- palladium cobalt germanide (PdCoGe) (P6_3/mmc, #194): LDA (remark: not the ground state) magnetic moment 0.13 μB/atom
- cesium silver gallium fluoride (Cs2AgGaF6) (Fm-3m, #225): HSE06 theoretical lowest direct band-gap energy E_dir 4.682 eV
- titanium niobium carbide (Ti3NbC4) (P-43m, #215): LDA density of electronic states g(E) within roughly 0.2 eV on either side of the Fermi level 0.409 states/eV per atom
- SnTeO4 (Cmmm, #65): SevenNet-0 (machine-learned potential) formation energy from the elements -1.27 eV/atom
- Li2SnF6 (lithium hexafluorostannate) (P-31m, #162), +1% uniaxial strain along [11-20], other dimensions held: PBE total (electronic + ionic) dielectric constant 8.2
- hafnium tin sulfide (HfSn3S8) (R-3m, #166), +0.5% biaxial strain in the (0001) plane: PET-OMAD-S (machine-learned potential) mean atomic volume 23.0 Å^3/atom
- Ga3P2As (Imm2), on the lattice of In3P2As: PBE incompressibility 18 GPa
- magnesium cadmium oxide (MgCd2O3) (P3m1, #156): PBE (remark: doubtful) direction-averaged hole mass mh (harmonic mean) 0.321 m₀
- KTlTeCl6 (P4_2/mmc, #131): PET-OMat-S (machine-learned potential) formation energy from the elements -1.23 eV/atom
- ordered GaSe0.5S0.5 (P2_1/m, #11): PBE+D3(BJ) formation energy from the elements -0.57 eV/atom
- Bi6Te5Se (P3m1, #156), -2% biaxial strain in the (0001) plane: LDA (remark: doubtful: it includes the strain energy of another functional's geometry) strain energy Es 3.147 meV per atom
- AuZn3 intermetallic (Pm-3m, #221): PBE+D3(BJ) mean atomic volume 14.6 Å^3/atom [experiment: AuZn3 (Pm-3n): volume = 15.43 Å³/atom (diffraction)]
- ordered Hf0.5Ti0.5VO4 (Cmm2, #35): revPBE (remark: doubtful: it includes the strain energy of another functional's geometry) formation energy from the elements -2.54 eV/atom
- ZrN (P63/mmc), -1.5% uniaxial strain along [11-20]: LDA unit cell dimension a 3.145 Å, lattice constant c 5.429 Å, D_calc 7.588 g/cm^3, average nearest-neighbor distance ⟨dNN⟩ 2.253 Å, d_min(Zr–first shell) 2.253 Å, longest Zr–neighbour distance in the first coordination sphere 2.274 Å [experiment: unstrained ZrN (B1, Fm-3m): density = 7.3 g/cm³ (X-ray)]
- ordered Ga0.5Al0.5N (Pmc2_1, #26), -3% uniaxial strain along [010]: HSE06 theoretical lowest direct band-gap energy E_dir 4.379 eV
- iron cobalt nickel boride (FeCo2NiB2) (Cm, #8): PBE unit cell dimension a 7.029 Å, b lattice parameter 4.212 Å, lattice constant c 5.015 Å, D_calc 7.959 g/cm^3, average nearest-neighbor distance ⟨dNN⟩ 2.119 Å, lattice parameter β (conventional cell) 134.4 °
- antiperovskite Ca3SnO, +2.25% uniaxial strain along [001]: PBE mean atomic volume 23.1 Å^3/atom [experiment: unstrained Ca3SnO (Pm-3m): volume = 22.59 Å³/atom (diffraction)]
- NaCl-type lanthanum mononitride, +3% biaxial strain in the (001) plane, other dimensions held: r²SCAN theoretical VBM–CBM gap 0.31 eV
- ordered Ga0.5Al0.5P (P3m1, #156): r²SCAN lowest q = 0 optical phonon frequency ν_opt (minus sign if imaginary) 77.42 cm-1
- BiTe (R-3m), +0.75% biaxial strain in the (0001) plane: PBEsol (remark: doubtful) strain energy Es 0.794 meV per atom
- scandium zinc thallium carbide (ScZnTlC2) (P-4m2, #115), at 5 GPa: RPBE (remark: doubtful) density of electronic states g(E) within roughly 0.2 eV on either side of the Fermi level 0.182 states/eV per atom
- TiSe (titanium(II) selenide) (P6_3/mmc, #194), -2.4% biaxial strain in the (0001) plane: PBEsol unit cell dimension a 3.277 Å, lattice constant c 6.869 Å, D_calc 6.594 g/cm^3, average nearest-neighbor distance ⟨dNN⟩ 2.555 Å, d_min(Ti–first shell) 2.555 Å, longest Ti–neighbour distance in the first coordination sphere 2.555 Å [experiment: unstrained TiSe (NiAs type (B8), P63/mmc): a = 3.56, c = 6.22 Å]
- cassiterite (tin(IV) oxide), +1.2% shear strain between [100] and [001]: rigid-ion Morse (force field) strain energy Es 0.675 meV per atom, shear stress 1.505 GPa
- δ-molybdenum mononitride (P6_3mc, #186), +0.75% uniaxial strain along [0001]: LDA density of electronic states g(E) within roughly 0.4 eV on either side of the Fermi level 0.417 states/eV per atom
- indium gallium aluminum arsenide (InGaAlAs3) (Imm2, #44), -0.5% uniaxial strain along [010]: HSE06@PBE theoretical VBM–CBM gap 0.95 eV
- Cs2S3 (dicesium trisulfide) (Cmc2_1, #36): PBEsol formation energy from the elements -0.88 eV/atom
- ordered Hf0.5Zr0.5Si (Cmmm, #65): PET-OMAD-S (machine-learned potential) mean atomic volume 17.3 Å^3/atom
- scandium gallium oxide (ScGaO3) (Cm, #8), -1.6% biaxial strain in the (010) plane: r²SCAN mean atomic volume 11.0 Å^3/atom
- Si2GeO6 (C2, #5), +3% biaxial strain in the (001) plane, other dimensions held: HSE06@PBE theoretical lowest direct band-gap energy E_dir 6.537 eV
- Ta2O5 (ditantalum pentoxide) (Cmmm, #65): HSE06 theoretical lowest direct band-gap energy E_dir 4.159 eV [experiment: Ta2O5 (Amm2): band gap = 4.0 eV (powder, diffuse reflectance)]
- gold gallium aluminum phosphide (AuGaAlP3) (P3m1, #156): PET-OMat-S (machine-learned potential) mean atomic volume 21.1 Å^3/atom
- FeCo3 intermetallic (Pm-3m, #221): AM05 density of electronic states g(E) within roughly 0.2 eV on either side of the Fermi level 1.026 states/eV per atom, spin polarisation of the electronic states near the Fermi level -64.38 %, maximum local spin moment 2.545 μB